DFT results

compound & symmetry & system & experiment & functional & remark & result \\
\hline
titanium oxide TiO$_2$ & P3$_1$21 & fluorine on the oxygen site, 1 in 18 & - & PBE & - & substitution energy 0.69 eV \\
thallium indium iodide Tl$_5$InI$_6$ & - & ultrathin sheet & - & r²SCAN & doubtful: it includes the strain energy of another functional's geometry & formation energy -0.77 eV/atom \\
Fe2Ni & P-3m1 & (0001) surface, 7.4 Å film & - & PBE & - & density of states within about 0.2 eV of the Fermi level 1.252 states/eV per atom; spin polarisation near the Fermi level -76.79 %; largest spin moment on one atom 2.973 μB \\
zircon-type GdVO$_4$ & - & (110)-oriented surface, 5.1 Å film & - & PBE & - & calculated band gap 2.94 eV \\
Ga3SbAs2 & P3m1 & (11-20) surface, 4.2 Å film & - & PBE & - & electron affinity 3.80 eV \\
ordered WReS$_2$Te$_{1.5}$Se$_{0.5}$ & Pm & - & - & PBE & - & net magnetic moment 0.00 μB/atom \\
L10 CoNi & P4/mmm & (110) surface, 10.3 Å film & - & MEAM (force field) & - & surface energy 1.97 J/m2 \\
potassium thallium chloride KTlCl$_2$ & P$\bar{3}$m1 & (10$\bar{1}$0)-oriented surface, 3.7 Å film & - & PBEsol & - & ionization energy 5.77 eV \\
anatase HfO$_2$ & - & (100)-oriented surface, 4.0 Å film & - & PBEsol & - & ionization energy 7.16 eV \\
β-GaAlO$_3$ & - & zinc on the gallium site, 1 in 6 & GaAlO3 (alloy, R-3c): band gap = 6.45 eV (film, XPS energy-loss onset) & PBEsol & - & calculated widest gap near the Fermi level 3.313 eV; calculated gap between filled and empty levels 0.000 eV \\
intermetallic MgAg$_3$ & I4/mmm & (100)-oriented surface, 8.1 Å film & - & PW91 & doubtful: it includes the strain energy of another functional's geometry & surface energy 0.87 J/m2 \\
tantalum niobium tungsten oxide Ta$_2$NbWO$_8$ & Imm2 & - & - & PBEsol & - & volume 11.5 Å³/atom \\
ordered W$_{0.5}$Mo$_{0.5}$Si$_2$ & I4$_1$/amd & (001)-oriented surface, 15.6 Å film & - & PBEsol & - & work function 4.48 eV \\
intermetallic YCu & Pm$\bar{3}$m & (110)-oriented surface, 12.1 Å film & bulk YCu (B2 (CsCl type), Pm-3m): band gap = 0 eV (a metal, no gap) & r²SCAN & - & calculated band gap 0.00 eV \\
Mo1 S1 Se1 & P$\bar{6}$m2 & bismuth on the molybdenum site (next to 6 S), 1 in 8 & - & SevenNet-0 (machine-learned potential) & doubtful: it includes the strain energy of another functional's geometry & substitution energy 3.97 eV \\
ordered W$_{0.4}$Mo$_{0.6}$ & C2/m & (100)-oriented surface, 10.5 Å film & - & PBEsol & - & mean distance to the nearest neighbour 2.649 Å; distance between the film's outermost nuclei 9.492 Å; shortest distance between two atoms 2.581 Å \\
Ti & - & (10$\bar{1}$0) slab, about 13 Å thick, with Ag for the outermost Ti & - & PBE & - & work function 4.32 eV \\
Cl2 Cr1 O2 V1 & Pmm2 & ultrathin sheet, 2 layers & - & LDA+U & - & net magnetic moment 0.83 μB/atom \\
zinc-blende ZnS & F$\bar{4}$3m & (110)-oriented surface, 9.5 Å film & - & WC & doubtful: it includes the strain energy of another functional's geometry & surface energy 0.52 J/m2 \\
intermetallic Fe$_3$PtPdNi & Amm2 & ruthenium on the iron site (next to 4 Fe, 2 Ni, 2 Pd and 4 Pt), 1 in 18 & - & PBEsol & - & substitution energy 0.70 eV \\
O3-NaTiO2 & R-3m & (11-20) surface, 7.5 Å film & - & PBE & - & work function 1.94 eV \\
w-InN & - & (11$\bar{2}$0)-oriented surface, 5.2 Å film & - & PET-OMat-S (machine-learned potential) & - & surface energy 1.30 J/m2 \\
RuB2 & Pmmn & neutral B vacancy, 24-atom cell & - & r²SCAN & - & mean outward shift of the defect site's first shell of neighbours -0.065 Å; largest shift of a host atom 0.084 Å \\
intermetallic MgAl$_2$ & Cmcm & - & - & PBE & - & lattice constant a 4.192 Å; lattice constant b 12.61 Å; lattice constant c 4.164 Å; density 2.361 g/cm³; mean distance to the nearest neighbour 2.922 Å; shortest distance between two atoms 2.909 Å \\
willemite-II Si3N4 & I-43d & C substituting for N, 1 in 16 & - & PBEsol+D3(BJ) & - & largest spin moment on one atom 0.492 μB \\
ordered Hf$_{0.75}$Zr$_{0.25}$N & R$\bar{3}$m & - & - & PET-MAD-S 1.6 (machine-learned potential) & - & bulk modulus 222 GPa \\
SnSi5 & P3m1 & (11-20) surface, 4.0 Å film, hydrogen-capped & - & PBE & - & surface energy relative to the bulk and H2 molecules 0.105 J/m² \\
Ge1 Hf1 O7 Sc2 & Cm & (010)-oriented surface, 4.4 Å film & - & r2SCAN+rVV10 & doubtful: it includes the strain energy of another functional's geometry & surface energy 1.54 J/m2 \\
SrSbSe3 & R-3 & sheet, 2 layers & - & PBE+D3(BJ) & - & electron affinity 4.64 eV \\
Co1 Hf1 Ni3 Si4 Zr1 & P2 & - & - & r²SCAN & - & formation energy -0.80 eV/atom \\
c-Si & - & (111)-oriented surface, 9.5 Å film, hydrogen-capped & bulk Si (Fd-3m): smallest direct gap = 3.4 eV (298 K, at Γ) & PBEsol & - & calculated smallest direct gap 1.754 eV \\
Mg3Sn & P63/mmc & (0001) surface, 5.2 Å film & - & r2SCAN+SOC & doubtful & density of states within about 0.2 eV of the Fermi level 0.520 states/eV per atom \\